crystal; space group; case; experiment; theory; remark; result
(101̄0) ZrNiAl-type GdPdAl surface; -; 12.4 Å thick film; -; GGA-PBEsol; -; E_vac − E_F 2.96 eV
BaCo₂Ge₂; I4/mmm; -; -; SevenNet-0 (machine-learned potential); -; cell volume per atom 19.6 Å³ per atom
Al₅As₃Sb₂; Cm; tellurium at the antimony position (TeSb), 1-in-6 replacement; -; r²SCAN; -; "unit-cell edge length a 7.198 Å; lattice constant b 20.77 Å; c lattice constant 4.155 Å; mean distance between the dopant and its 4 nearest neighbours 2.736 Å; change in average atomic volume -0.229 %"
(110) Hf₅Zn surface; P4/mmm; 6.7 Å thick film; -; r²SCAN; -; calculated energy band gap 0.00 eV
LaPdSn; P6̄2m; -; -; GGA-PBEsol; -; formation energy from the elements -0.97 eV atom⁻¹
(010) α-dirubidium telluride surface; -; 11.0 Å thick film; -; HSE12s+SOC; -; calculated lowest direct bandgap 2.003 eV
BaSrYTaO₆; I4̄; -; -; r²SCAN; -; cell volume per atom 14.6 Å³ per atom
TaSn2Se6; -; sheet; -; GGA-PBEsol; -; near-Fermi-level density of states (DOS, window half-width ≈ 0.4 eV) 0.267 states/eV per atom
In₃GaSe₂S₂; P3m1; aluminum at the indium position (AlIn) (site 4 of 6), 1-in-18 replacement; -; r2SCAN+D3(BJ); -; substitutional energy -0.64 eV
Ga₃P₂As; C2/m; antimony at the arsenic position (SbAs), 1-in-6 replacement; -; r²SCAN; -; "unit-cell edge length a 13.16 Å; lattice constant b 3.916 Å; c lattice constant 11.13 Å; mean distance between the dopant and its 4 nearest neighbours 2.567 Å; change in average atomic volume 1.379 %"
Mo3VS6Se2; Cm; neutral V-on-Mo antisite (next to 6 S), 24-atom cell, from the pure elements; -; r2SCAN+D3(BJ); -; formation energy E_f -0.12 eV
CuAgCdSiS₂Te₂; C2; -; -; GGA-PBEsol; -; cell volume per atom 24.1 Å³ per atom
Hf₄ZrCN₄; I4mm; arsenic at the nitrogen position (AsN) (site 1 of 4), 1-in-20 replacement; -; r²SCAN; doubtful; substitutional energy 4.96 eV
(010) MgY₂Te₄ surface; C2/m; 8.5 Å thick film; -; SCAN+rVV10; -; ionisation energy 5.87 eV
CdHgC₄N₄Se₄; P1; -; -; r²SCAN; -; "unit-cell edge length a 4.635 Å; lattice constant b 8.643 Å; c lattice constant 8.644 Å"
Rb2NaMnF6; I4/mmm; (100) surface, 8.8 Å film; -; r²SCAN; -; max. atomic spin moment m_s 3.433 μ_B
Sr₅Zn₆; Cmmm; neutral vacancy on the zinc sublattice (VZn) (site 3 of 3), 33-site supercell; -; HSE06; -; near-Fermi-level density of states (DOS, window half-width ≈ 0.4 eV) 0.720 states/eV per atom
Ba2Ag2CoO2Se2; I4/mmm; -; ordered moment = 3.97 μB (for Co, 5 K, powder neutron diffraction); N12; -; "near-Fermi-level density of states (DOS, window half-width ≈ 0.2 eV) 0.486 states/eV per atom; spin polarisation in the vicinity of the Fermi level -72.84 %; max. atomic spin moment m_s 1.879 μ_B"
strontium selenate (SrSeO₄); I4₁/a; (001) face, 12.1 Å thick film; -; HSE06; -; surface energy per unit area 0.38 J/m2
W₂PtPd₃; Pmm2; -; -; r2SCAN+SOC; -; near-Fermi-level density of states (DOS, window half-width ≈ 0.2 eV) 0.532 states/eV per atom
LiMgAs; F4̄3m; -; -; GGA-PBEsol; -; incompressibility 49 GPa
Sc2HfPd3Ge3; Amm2; neutral Ge-on-Sc antisite, 36-atom cell; -; vdW-DF3-opt2; -; near-Fermi-level density of states (DOS, window half-width ≈ 0.4 eV) 0.509 states/eV per atom
(101̄1) AlB2-type zirconium boride surface; -; 12.9 Å thick film; "ZrB2 (P6/mmm): work function = 3.67 eV (extrapolated to 0 K; increases linearly with temperature, thermionic emission)"; GGA-PBEsol; -; E_vac − E_F 4.17 eV
Mo2STe3; C2/m; -; -; HISS+SOC; -; calculated lowest direct bandgap 1.280 eV
yttrium indate (YInO₃); P6₃cm; palladium at the indium position (PdIn), 1-in-6 replacement; -; HSE06; -; substitutional energy 4.02 eV
(100) RuCu₅ surface; C2/m; 7.7 Å thick film; -; GGA-PBEsol; -; surface energy per unit area 1.90 J/m2
La3Pt4Ge2; C2/m; neutral La vacancy (site 1 of 2), 27-atom cell; -; BEEF-vdW; doubtful: the cell's symmetry or starting geometry may have kept it from a lower structure; near-Fermi-level density of states (DOS, window half-width ≈ 0.4 eV) 0.666 states/eV per atom
GeSbTe₃; -; lead at the antimony position (PbSb) in a sheet, 1-in-8 replacement; -; HSE06; doubtful: it includes the strain energy of another functional's geometry; substitutional energy 0.01 eV
In4Ga2Te3Se3; P3m1; neutral Se vacancy (site 1 of 3), 36-atom cell, from the pure elements; -; LDA; doubtful: it includes the strain energy of another functional's geometry; formation energy E_f 2.65 eV
VNbO4; P-6m2; neutral O vacancy (4-fold site), 24-atom cell; -; LDA; -; "near-Fermi-level density of states (DOS, window half-width ≈ 0.4 eV) 0.615 states/eV per atom; spin polarisation in the vicinity of the Fermi level 0.36 %; M_tot per cell 0.752 μ_B; max. atomic spin moment m_s 0.518 μ_B"
Sn₃Si₄Ge₇; Imm2; neutral silicon-on-tin antisite (SiSn) (site 1 of 3), 28-site supercell; -; r2SCAN0; -; "calculated largest E_g near the Fermi energy 1.403 eV; calculated energy separation between the highest filled and lowest empty states 1.403 eV"
Ta2WMoP4; P-6m2; (11-20) surface, 6.5 Å film; -; r²SCAN; -; "avg. NN distance r_NN 2.416 Å; separation of the film's two opposite outermost atomic planes 5.176 Å; min. internuclear distance 2.366 Å"